{"formula": "(212) InLa2Te surface", "sg": "#123", "xc": "r²SCAN", "surface energy [J/m^2]": 0.59}
{"formula": "Ta2V3Ru", "sg": "R-3m", "xc": "r2SCAN+rVV10", "K0 [GPa]": 241}
{"formula": "GaEr2S", "sg": "#63", "xc": "r²SCAN", "mass density [g/cm³]": 8.43, "energy relative to competing phases [meV/atom]": 1, "DOS at EF [per eV per atom]": 0.36}
{"formula": "Ir2Zr3Er", "sg": "#227", "xc": "r²SCAN", "mass density [g/cm³]": 10.79, "energy relative to competing phases [meV/atom]": 157, "DOS at EF [per eV per atom]": 1.01}
{"formula": "K2NiF4-type dicalcium germanate", "experiment": "Ca2GeO4 (Pnma): volume 14.46 Å³/atom (295 K, diffraction)", "xc": "HSE06", "cell volume per atom [Å³/atom]": 11.6}
{"formula": "Zr5Mg2O12", "sg": "#2", "xc": "a symmetry test for polarity (on r2SCAN's structure)", "intrinsic coercive field [MV/cm]": 0}
{"formula": "Ca8Mg8ZrO32As7F8", "sg": "#5", "xc": "r2SCANh", "remark": "the magnetic order is undecided", "largest atom-resolved magnetic moment [μ_B]": 0.46, "saturation magnetisation μ_0M_s [T]": 0.01}
{"formula": "RbNaTe5", "sg": "Cm", "xc": "r2SCAN+rVV10, with faces that a learned potential relaxed and DFT didn't", "formation energy of a 5 nm nanoparticle from MLIP-relaxed slabs (no DFT relaxation) [eV per atom]": -0.453}
{"formula": "Rb2SnSi3O9", "sg": "P63/m", "experiment": "volume 13.97 Å³/atom (diffraction)", "xc": "HSE06", "cell volume per atom [Å³/atom]": 14.4}
{"formula": "MoNbB", "sg": "#63", "xc": "PBEsol", "computed band gap [eV]": 0.00}
{"formula": "Ru5Hf4Dy", "sg": "#166", "xc": "r²SCAN", "remark": "4f moments left out", "net magnetic moment μ [μB/atom]": 0.00}
{"formula": "Zn3Mg2SeS4", "sg": "#119", "xc": "r2SCAN+rVV10", "shear modulus G [GPa]": 26, "Young's modulus E [GPa]": 70}
{"formula": "Al3BN4", "sg": "#8", "xc": "r²SCAN", "enthalpy of formation [eV per atom]": -1.31}
{"formula": "BiZr5", "sg": "#65", "xc": "r²SCAN", "enthalpy of formation [eV per atom]": -0.16}
{"formula": "In7LuSi8O28", "sg": "#5", "case": "spin-paired calculation", "xc": "r2SCANh", "enthalpy of formation [eV per atom]": -2.65}
{"formula": "Zn3TeSe2", "sg": "#9", "case": "P on the Se site (PSe)", "xc": "r2SCAN+rVV10, against HSE06's band edges", "defect donor level below the conduction band edge [eV]": 2.20, "acceptor level position above Ev [eV]": 0.07, "ionization energy of the deepest defect level, measured from the nearer band edge [eV]": 0.07}
{"formula": "(22-1) YSb15Br48 surface", "sg": "#8", "xc": "r2SCAN+rVV10", "surface energy [J/m^2]": 0.19}
{"formula": "ordered In0.25Al0.75P", "sg": "#215", "case": "Pd on the Al site (PdAl)", "xc": "r2SCAN, against HSE06's band edges", "defect donor level below the conduction band edge [eV]": 1.75, "acceptor level position above Ev [eV]": 1.16, "ionization energy of the deepest defect level, measured from the nearer band edge [eV]": 1.16, "defect emission peak energy [eV]": 1.04, "classical barrier for nonradiative carrier capture [eV]": 1.29}
{"formula": "Gd4CaO7", "sg": "#2", "case": "Cl at an interstitial site (Cl_i)", "xc": "r²SCAN", "relaxation volume of one Cl interstitial [Å^3]": 15.8, "M_tot(host cell + one Cl atom) − M_tot(host cell) [μ_B]": -1}
{"formula": "Ag16In8B8SeS31", "sg": "P1", "xc": "r²SCAN", "net magnetic moment μ [μB/atom]": 0.00}
{"formula": "LiSbBr4", "sg": "#10", "xc": "r2SCAN+rVV10", "mass density [g/cm³]": 4.29, "energy relative to competing phases [meV/atom]": 27, "cohesive energy [eV per atom]": 2.72}
{"formula": "GeMoO2", "sg": "#166", "xc": "vdW-DF-cx", "mass density [g/cm³]": 7.09, "energy relative to competing phases [meV/atom]": 188, "DOS at EF [per eV per atom]": 0.33}
{"formula": "ordered Cd0.2Zn0.8O", "sg": "#119", "xc": "r²SCAN", "mass density [g/cm³]": 5.99, "energy relative to competing phases [meV/atom]": 38, "cohesive energy [eV per atom]": 3.64}
{"formula": "BaB2Se6", "sg": "Cmce", "xc": "G0W0 with spin-orbit coupling", "computed band gap [eV]": 3.26}